DFT results

K2MgCoH6 (space group P-3), neutral Li interstitial, 30-atom cell, from the pure elements by PBEsol -> energy of formation 0.74 eV
tetragonal Al3In4N7 (space group I-4m2), point defect C_N (site 3 of 4), 14.3% C doping by HSE06 -> computed E_LUMO − E_HOMO 0.000 eV
orthorhombic NbCuK2S4 (space group Fddd), (100) surface, t_film = 4.1 Å by PBEsol -> vacuum work function 3.62 eV
tetragonal CuMg4O5 (space group I4/mmm), point defect Bi_Cu, 1 out of 5 by SCAN+rVV10 -> D(E) averaged from about 0.4 eV below to about 0.4 eV above EF 0.068 states/eV per atom, near-EF spin polarization -86.89 %, total magnetic moment per cell 3 Bohr magnetons, maximum local spin moment 0.517 Bohr magnetons
hexagonal Zr6GeBi2 (space group P-62m), (10-10) surface, t_film = 19.8 Å by LDA -> vacuum work function 4.05 eV
trigonal Y2Mg4Ca3 (space group P-3m1), (10-11) surface, t_film = 12.9 Å by r²SCAN -> D(E) averaged from about 0.2 eV below to about 0.2 eV above EF 1.003 states/eV per atom
tetragonal Bi2Fe (space group I4/mcm) by PET-OMat-S (machine-learned potential) -> elastic stiffness c44 13.38 GPa, Hill-averaged Poisson ratio 0.384, longitudinal wave velocity of the polycrystalline aggregate 2.879 km s⁻¹, transverse wave speed cT in a polycrystalline solid 1.248 km s⁻¹, θD from elastic constants 146.1 K
orthorhombic Zr3Hf5N8O4 (space group Imm2) by MS-B86bl (remark: doubtful: it includes the strain energy of another functional's geometry) -> ΔHf -2.13 eV per atom
WRuCu2Al6 (space group Amm2) by PBEsol -> ΔHf -0.19 eV per atom
rhombohedral PtTe (space group R-3m) by rev-vdW-DF2 -> volume per atom 23.2 Å³ per atom; vs measured: volume = 22.65 Å³/atom (diffraction)
hexagonal LaBr3, point defect V_Br (q = 0), 24-atom supercell, Br-rich conditions by PBEsol -> energy of formation 3.49 eV
orthorhombic NiCoTi2Si2 (space group Pmc21), (010) surface, t_film = 13.8 Å by r²SCAN -> D(E) averaged from about 0.2 eV below to about 0.2 eV above EF 0.726 states/eV per atom
orthorhombic Al3Cu3Ti2 (space group Pmmm), point defect Cu_Ti (q = 0), 32-atom supercell, referenced to the pure elements by HSE06 (remark: doubtful: it includes the strain energy of another functional's geometry) -> energy of formation 0.75 eV
In2Al5As7 (space group Cm), neutral In-on-As antisite (site 7 of 7), 42-atom cell by HLE17 -> computed E_LUMO − E_HOMO 0.356 eV
orthorhombic MgCaGe (space group Pnma), (001) surface, t_film = 8.3 Å by LDA -> valence band maximum below the vacuum level 2.63 eV
trigonal AlIn5Sb6 (space group P3m1), point defect V_Sb (q = 0) (site 2 of 6), 36-atom supercell, referenced to the pure elements by r2SCAN+rVV10 (remark: doubtful) -> energy of formation 2.46 eV
YScPd2 (space group Fm-3m), neutral Sc vacancy, 32-atom cell by LDA -> D(E) averaged from about 0.4 eV below to about 0.4 eV above EF 0.622 states/eV per atom
LaNi2SbN (space group Cmcm), (100) surface, 5.6 Å film by r2SCAN+rVV10 -> D(E) averaged from about 0.2 eV below to about 0.2 eV above EF 0.758 states/eV per atom
tetragonal Ni8Ru (space group I4/mmm) by r²SCAN -> transverse wave speed cT in a polycrystalline solid 3.340 km s⁻¹, θD from elastic constants 499.0 K
orthorhombic FrHO (space group Cmc21) by HSE06 -> compression modulus 8 GPa
tetragonal Pd7MgAs2Te2 (space group I4/mmm), point defect Cl_Te, 1 out of 4 by HSE06 -> D(E) averaged from about 0.4 eV below to about 0.4 eV above EF 0.355 states/eV per atom
Ti6CrGa5 (space group Immm), (001) surface, 18.0 Å film by LDA -> computed bandgap 0.00 eV
Y2BiSbO6 (space group R3) by HSE06 (remark: doubtful) -> ΔHf -2.48 eV per atom
ε1-Cu3Ge (space group Pmmn), (100) surface, 4.2 Å film by PET-OMat-S (machine-learned potential) -> surface energy σ 1.00 J/m^2